Computed values

When LiNbO3 (space group Pm-3m) is calculated with GGA-PBE, the theoretical electronic band gap is 1.68 eV. Experiment gives LiNbO3 (R3c) a band gap of 4.0 eV (approximate value).

When hexagonal ordered Ta<sub>0.5</sub>Nb<sub>0.5</sub>C (space group No. 187) is calculated with GGA-PBEsol, the cell volume per atom is 12.9 Å³/atom.

When alpha-Fe is calculated with GGA-PBE, the bulk modulus is 183 GPa. When Fe (Im-3m) is measured, the bulk modulus is 170 GPa (293 K).

We ran GGA-PBE on Ruddlesden-Popper Zr<sub>2</sub>Ba<sub>3</sub>S<sub>7</sub> (space group No. 139) ((001) biaxial strain, ε = -0.8%) and found that its cell volume per atom is 26.8 Å³/atom. When unstrained Zr2Ba3S7 (I4/mmm) is measured, the volume is 26.55 Å³/atom (295 K, diffraction).

When cubic perovskite AlLaO<sub>3</sub> is calculated with BLYP+D4, the theoretical electronic band gap is 3.72 eV. Experimentally, AlLaO3 (amorphous) has a band gap of 5.6 eV.

We ran GFN1-xTB (tight binding) on Ge7Si3 (space group R3m) (+1% biaxial strain in the (11-20) plane) and found that its cell volume per atom is 23.9 Å³/atom.

When monoclinic MnNa<sub>2</sub>O<sub>3</sub> (space group No. 12) is calculated with r²SCAN (remark: not the ground state), the cell volume per atom is 10.2 Å³/atom.

We ran r²SCAN on La3Ni2B2N3 (space group I4/mmm) (+2.4% biaxial strain in the (001) plane) and found that its electronic DOS in a window of about ±0.2 eV centered on the Fermi energy is 0.317 states/eV per atom, its E<sub>strain</sub> is 11.01 meV atom⁻¹ and its avg. in-plane stress (+ = tension) is 5.269 GPa.

We ran PET-OMat-S (machine-learned potential) on MoAl2 (space group P4/mmm) (+1.5% biaxial strain in the (001) plane) and found that its E<sub>strain</sub> is 5.234 meV atom⁻¹ and its avg. in-plane stress (+ = tension) is 2.853 GPa.

When orthorhombic Ta<sub>3</sub>Ti<sub>2</sub>HfN<sub>6</sub> (space group No. 25) is calculated with PW91, the theoretical electronic band gap is 0.00 eV.

When hexagonal Fe<sub>4</sub>TaHf (space group No. 186) ((0001) biaxial strain, ε = +1.5%) is calculated with GGA-PBE, the theoretical electronic band gap is 0.00 eV.

We ran GW (G0W0 from PBE) on rhombohedral ordered Sc<sub>0.5</sub>In<sub>0.5</sub>N (space group No. 166) and found that its theoretical electronic band gap is 2.95 eV.

We ran GGA-PBEsol on tetragonal ScNaO<sub>2</sub> (space group No. 141) (at p = 3 GPa) and found that its cell volume per atom is 11.0 Å³/atom. In the lab, ScNaO2 (R-3m) at ambient pressure shows a volume of 11.77 Å³/atom (diffraction).

We ran LAK on tetragonal AlSi<sub>2</sub>TaO<sub>8</sub> (space group No. 119) and found that its hole effective mass (harmonic mean over directions) is 1.916 mₑ.

We ran r²SCAN on ZrCuSn2 (space group P4/nmm) (remark: doubtful: it includes the strain energy of another functional's geometry) and found that its E<sub>form</sub> is -0.34 eV/atom.

We ran LDA on cubic Ge<sub>7</sub>C (space group No. 215) (remark: doubtful: it includes the strain energy of another functional's geometry) and found that its E<sub>form</sub> is 0.33 eV/atom.

We ran GGA-PBE on NiSi2 (space group Fm-3m) and found that its density is 4.730 g/cm^3, its mean nearest-neighbour distance is 2.357 angstrom, its a-axis lattice constant is 5.443 angstrom and its mean distance between the nickel site and the 8 closest atoms is 2.357 angstrom. Measurements on it find a density of 4.83 g/cm³ (cubic, 298 K) and a = 5.39 Å (fluorite).

We ran r²SCAN on tetragonal In<sub>2</sub>Sc<sub>2</sub>YN<sub>5</sub> (space group No. 107) and found that its a-axis lattice constant is 3.300 angstrom, its c is 23.27 angstrom, its density is 6.272 g/cm^3 and its mean nearest-neighbour distance is 2.275 angstrom.

We ran GGA-PBEsol on In2Ga2Al3P7 (space group I-4m2) (-1% uniaxial strain along [001]) and found that its theoretical lowest direct band-gap energy E<sub>dir</sub> is 1.434 eV.

When trigonal Li<sub>2</sub>SbOF<sub>5</sub> (space group No. 144) ((0001) biaxial strain, ε = -1.6%) is calculated with GGA-PBE, the theoretical lowest direct band-gap energy E<sub>dir</sub> is 2.543 eV.

When monoclinic W<sub>3</sub>TaS<sub>2</sub>Se<sub>6</sub> (space group No. 6) is calculated with PBE+D3(BJ), the a-axis lattice constant is 5.688 angstrom, the lattice parameter b is 3.281 angstrom, the c is 12.51 angstrom, the density is 9.033 g/cm^3, the mean nearest-neighbour distance is 2.502 angstrom and the conventional unit cell angle β is 90.01 deg.

We ran EAM (force field) on trigonal Ni<sub>5</sub>Fe (space group No. 164) (at p = 4 GPa) and found that its cell volume per atom is 10.6 Å³/atom.

When hexagonal ordered W<sub>0.25</sub>Mo<sub>0.75</sub>S<sub>2</sub> (space group No. 187) (ε_[11-20] = -1.5%, uniaxial) is calculated with HSE06@PBE, the theoretical lowest direct band-gap energy E<sub>dir</sub> is 2.338 eV.

We ran WC on tetragonal Cu<sub>2</sub>AuAsS<sub>4</sub> (space group No. 111) and found that its cell volume per atom is 19.6 Å³/atom.

We ran GGA-PBEsol on Ga5AlP3As3 (space group Pmm2) and found that its hole effective mass (harmonic mean over directions) is 0.173 mₑ, its arithmetic mean of the Voigt and Reuss shear moduli is 47.10 GPa and its E<sub>Hill</sub> is 117.5 GPa.

We ran GFN1-xTB (tight binding) on wurtzite GaAs ((0001) biaxial strain, ε = +3%) and found that its E<sub>strain</sub> is 15.62 meV atom⁻¹ and its avg. in-plane stress (+ = tension) is 3.287 GPa.

When trigonal ScLaO<sub>3</sub> (space group No. 156) is calculated with GGA-PBE, the E<sub>form</sub> is -3.35 eV/atom.

We ran PBE0@PBE on Ge2SSe (space group Pmc21) and found that its theoretical lowest direct band-gap energy E<sub>dir</sub> is 2.320 eV. When Ge2SSe (alloy, Pnma) is measured, the smallest direct gap is 1.38 eV (polarised absorption and photoreflectance).

When InGa5P4 (space group R3m) is calculated with GFN1-xTB (tight binding) (remark: without LO-TO splitting), the maximum zone-center phonon frequency (no LO-TO splitting) is 334 cm^-1.

We ran PET-MAD-S 1.6 (machine-learned potential) on hexagonal Pt<sub>5</sub>Ba (space group No. 191) ((11-20) biaxial strain, ε = +0.5%) and found that its cell volume per atom is 19.4 Å³/atom.

We ran GGA-PBEsol on hexagonal NbLiO<sub>2</sub> (space group No. 194) ((11-20) biaxial strain, ε = -1%) and found that its static dielectric constant ε<sub>0</sub> is 14.0.

We ran r2SCAN+rVV10 on GeVCSn (space group R3m) and found that its electronic DOS in a window of about ±0.2 eV centered on the Fermi energy is 0.493 states/eV per atom and its mean Fermi speed is 6.001 10⁵ m/s.